Calculated properties

Q: What does DFT-PBE give for Al2S3 (R-3) (on the lattice of Cr2S3) (remark: without LO-TO splitting)?
A: The highest-frequency Γ mode without LO–TO splitting is 468 cm-1.

Task: estimate the MACE-MPA-0 (machine-learned potential) result for Nb3PtSi4 (Pm, #6) (remark: without LO-TO splitting).
Answer: highest-frequency Γ mode without LO–TO splitting 377 cm-1

Task: estimate the DFT-PBEsol result for sulvanite-type Cu3TaSe4 (P-43m) (+0.8% uniaxial strain along [111]) (remark: without LO-TO splitting).
Answer: highest-frequency Γ mode without LO–TO splitting 279 cm-1

Task: estimate the DFT-PBEsol result for GaAlPAs (Pmm2, #25) (uniaxial [010] strain of -1.6%) (remark: without LO-TO splitting).
Answer: highest-frequency Γ mode without LO–TO splitting 428 cm-1

Q: What does MACE-MPA-0 (machine-learned potential) give for Fe2Co2Pt (R3m, #160) (remark: without LO-TO splitting)?
A: The highest-frequency Γ mode without LO–TO splitting is 229 cm-1.

Task: estimate the DFT-PBEsol result for LiZnC12 (P6/mmm) (remark: without LO-TO splitting).
Answer: highest-frequency Γ mode without LO–TO splitting 1412 cm-1

Task: estimate the PET-MAD-S 1.6 (machine-learned potential) result for In5Te3S2 (I4/mmm) (remark: without LO-TO splitting).
Answer: highest-frequency Γ mode without LO–TO splitting 198 cm-1

Q: What does DFT (LDA) give for Na3PS4 (P-421c) (remark: without LO-TO splitting)?
A: The highest-frequency Γ mode without LO–TO splitting is 551 cm-1.
In the lab, it shows a highest zone-centre phonon of 570 cm⁻¹ (powder, 100 K, Raman).

Q: What does MACE-MPA-0+D3(BJ) (machine-learned potential) give for SrMgFeH6 (F-43m, #216) (remark: without LO-TO splitting)?
A: The highest-frequency Γ mode without LO–TO splitting is 1871 cm-1.

Task: estimate the PET-OMat-S (machine-learned potential) result for TiNiGe2Si2 (C2, #5) (remark: without LO-TO splitting).
Answer: highest-frequency Γ mode without LO–TO splitting 381 cm-1

Q: What does DFT (LDA) give for BN (Fmm2, #42) (remark: without LO-TO splitting)?
A: The highest-frequency Γ mode without LO–TO splitting is 1419 cm-1.
Measurements on BN (hexagonal, P63/mmc) find a highest zone-centre phonon of 1370 cm⁻¹ (Lorentz oscillator parameters from literature infrared data).

Q: What does DFT-PBE give for RuPt (P4/mmm, #123) (remark: without LO-TO splitting)?
A: The highest-frequency Γ mode without LO–TO splitting is 202 cm-1.

Task: estimate the MACE-MPA-0 (machine-learned potential) result for SnSb7 (R3m, #160) (remark: without LO-TO splitting).
Answer: highest-frequency Γ mode without LO–TO splitting 157 cm-1

Task: estimate the MACE-MPA-0 (machine-learned potential) result for Ba2MnSnO6 (P-3m1) (remark: without LO-TO splitting).
Answer: highest-frequency Γ mode without LO–TO splitting 600 cm-1

Q: What does DFT (LDA) give for In2PAs (P-4m2) (+2% biaxial strain in the (100) plane, other dimensions held) (remark: without LO-TO splitting)?
A: The highest-frequency Γ mode without LO–TO splitting is 287 cm-1.

Q: What does PET-OMAD-S (machine-learned potential) give for Ag11CuSn4 (Fmm2, #42) (remark: without LO-TO splitting)?
A: The highest-frequency Γ mode without LO–TO splitting is 169 cm-1.

Q: What does GFN1-xTB (tight binding) give for NbMoS2Se2 (P3m1, #156) (remark: without LO-TO splitting)?
A: The highest-frequency Γ mode without LO–TO splitting is 355 cm-1.

Task: estimate the PET-MAD-S 1.6+D3(BJ) (machine-learned potential) result for Ga3AlN4 (P-43m, #215) ((001) in-plane biaxial strain of +0.8%) (remark: without LO-TO splitting).
Answer: highest-frequency Γ mode without LO–TO splitting 711 cm-1

Q: What does DFT-r2SCAN give for Li2SiO3 (Cmc21, #36) ((100) in-plane biaxial strain of -2.4%) (remark: without LO-TO splitting)?
A: The highest-frequency Γ mode without LO–TO splitting is 1052 cm-1.

Task: estimate the PET-OMat-S (machine-learned potential) result for Pt2GePb (Pmn21, #31) (remark: without LO-TO splitting).
Answer: highest-frequency Γ mode without LO–TO splitting 217 cm-1

Q: What does EAM (force field) give for L10 PtPd (P4/mmm) (+1.5% biaxial strain in the (001) plane) (remark: without LO-TO splitting)?
A: The highest-frequency Γ mode without LO–TO splitting is 191 cm-1.

Q: What does MACE-MPA-0 (machine-learned potential) give for InAlAsP (P3m1, #156) (remark: without LO-TO splitting)?
A: The highest-frequency Γ mode without LO–TO splitting is 393 cm-1.

Q: What does MEAM (force field) give for MnCo2 (P-3m1, #164) (remark: without LO-TO splitting)?
A: The highest-frequency Γ mode without LO–TO splitting is 237 cm-1.

Q: What does PET-MAD-S 1.6 (machine-learned potential) give for Sn2GeS3 (P-3m1, #164) (remark: without LO-TO splitting)?
A: The highest-frequency Γ mode without LO–TO splitting is 233 cm-1.

Task: estimate the MACE-MPA-0+D3(BJ) (machine-learned potential) result for LuSi2NbO8 (I-4m2) (remark: without LO-TO splitting).
Answer: highest-frequency Γ mode without LO–TO splitting 1020 cm-1

Task: estimate the PET-OMat-S (machine-learned potential) result for TiRuNiSi2 (I-4m2) (remark: without LO-TO splitting).
Answer: highest-frequency Γ mode without LO–TO splitting 530 cm-1

Q: What does DFT-PBEsol give for zinc-blende ZnSe (F-43m, #216) (remark: without LO-TO splitting)?
A: The highest-frequency Γ mode without LO–TO splitting is 209 cm-1.
Experiment gives it a highest zone-centre phonon of 205 cm⁻¹ (zinc blende, powder, 300 K, Raman scattering).

Task: estimate the GFN1-xTB (tight binding) result for Co4GeSi3 (R3) (+1.5% uniaxial strain along [0001]) (remark: without LO-TO splitting).
Answer: highest-frequency Γ mode without LO–TO splitting 411 cm-1

Q: What does DFT-PBE give for β-Si3N4 (remark: without LO-TO splitting)?
A: The highest-frequency Γ mode without LO–TO splitting is 1027 cm-1.
Measurements on Si3N4 (P63/m) find a highest zone-centre phonon of 1047 cm⁻¹ (Raman).

Q: What does PET-OMat-S (machine-learned potential) give for Mg6N2PSb (P4/mmm, #123) (remark: without LO-TO splitting)?
A: The highest-frequency Γ mode without LO–TO splitting is 541 cm-1.

Task: estimate the DFT-PBEsol result for ZrTi2N3 (P-3m1, #164) (P = 5 GPa) (remark: without LO-TO splitting).
Answer: highest-frequency Γ mode without LO–TO splitting 607 cm-1

Task: estimate the PBE+D3(BJ) result for MoWS2Te2 (P-6m2) (-1.5% biaxial strain in the (0001) plane) (remark: without LO-TO splitting).
Answer: highest-frequency Γ mode without LO–TO splitting 412 cm-1